According to rVV10, TaWSe3Te (P3m1) (+4.5% shear strain between [0001] and [1-100]) has a DOS near EF (about ±0.2 eV) of 0.560 states/eV per atom, a strain energy per atom of 1.222 meV/atom and a σ_shear of 0.245 GPa.

According to SG4, In6P3AsSb2 (P3m1, No. 156) has an enthalpy of formation of -0.06 eV/atom.

At the N12-SX level, FeB-type HfSi shows a calculated Eg of 0.00 eV.

According to DFT (r2SCAN), Sc2Pd2Zn (C2/m) has a DOS near EF (about ±0.4 eV) of 0.650 states/eV per atom.

According to vdW-DF3-opt1, SrRuNi (Imma) has a DOS near EF (about ±0.2 eV) of 0.992 states/eV per atom.

According to SG4, CdAl2SeTe3 (P1) (remark: without LO-TO splitting) has a highest optical phonon frequency at Γ of 348 cm^-1.

According to DD-r²SCANH, LuBiO2I2 (P4mm) has a calculated Eg of 3.28 eV.

According to SG4, ZnPt6Mg (Fm-3m, No. 225) has a lowest Γ-point phonon frequency excluding acoustic modes (imaginary reported as negative) of 73.83 cm^-1.

In the lab, unstrained TeO2 (alpha-TeO2 (paratellurite), P41212) shows a smallest direct gap of 3.79 eV (powder, diffuse reflectance spectroscopy). According to rVV10, TeO2 (Fdd2, No. 43) (+1% (001) biaxial strain) has a calculated smallest direct gap of 3.755 eV.

Experiment gives unstrained KNbO3 (Amm2) a static permittivity of 1000 (component relevant to r42). According to DFT-PBEsol, KNbO3 (Amm2) (-0.8% biaxial strain in the (010) plane) has a static dielectric constant ε0 of 85.4.

At the DFT (r2SCAN) level, MgCaO2 (Pmmn, No. 59) (+0.8% (001) biaxial strain) shows a lattice parameter a of 3.173 angstrom, a b of 4.635 angstrom, a c-axis lattice parameter of 6.373 angstrom, a density of 3.415 g/cm^3, an avg. NN distance rNN of 2.181 angstrom and a minimum first-shell coordination distance d_min of Ca of 2.309 angstrom.

According to DFT (r2SCAN), Pd5Ti3 (P4/mmm, No. 123) has an enthalpy of formation of -0.64 eV/atom.

According to DFT (r2SCAN), Hg8Se5Te3 (P3m1, No. 156) (at the lattice parameters of Cd8Se5Te3) has a calculated Eg of 0.00 eV.

At the DD-RSH-CAM level, Ba4H4At3I (I4mm, No. 107) shows a calculated Eg of 4.30 eV.

According to optB88-vdW, TiGeAs (I4mm) (remark: without LO-TO splitting) has a highest optical phonon frequency at Γ of 229 cm^-1.

At the DFT (LDA) level, GaSr2O4 (I4/mmm, No. 139) shows a mean atomic volume of 13.0 Å3/atom.

According to hybrid DFT (HSE06), Hf2Lu2O7 (C2/m, No. 12) (at the lattice parameters of La2Hf2O7) (remark: without LO-TO splitting) has a highest optical phonon frequency at Γ of 743 cm^-1.

At the r²SCAN+rVV10 level, BiSb3STe5 (R3m, No. 160) shows an enthalpy of formation of -0.17 eV/atom.

According to TPSS, FrCsPb2F6 (Fm-3m) has a calculated smallest direct gap of 3.008 eV.

According to PET-OMAD-S (machine-learned potential), Ti4C2SbP (P-6m2, No. 187) has a bulk modulus B0 of 165 GPa.

According to v2-sregTM, A15 Cr3Ge (-4.5% (111) biaxial strain, out-of-plane dimension fixed) has a DOS near EF (about ±0.2 eV) of 0.682 states/eV per atom.

According to vdW-DF-C09, TaK3Te4 (I-43m, No. 217) has a calculated Eg of 1.12 eV.

According to HISS, Bi2PbZn (I-42d, No. 122) has a DOS near EF (about ±0.2 eV) of 0.072 states/eV per atom, a shear modulus (VRH average) of 18.45 GPa, a Hill Young's modulus EH of 47.90 GPa, a C11 of 54.50 GPa, a C12 of 31.79 GPa and a C13 of 31.38 GPa.

According to hybrid DFT (HSE06), Hf2PbBaO6 (Imm2, No. 44) has a calculated smallest direct gap of 5.119 eV.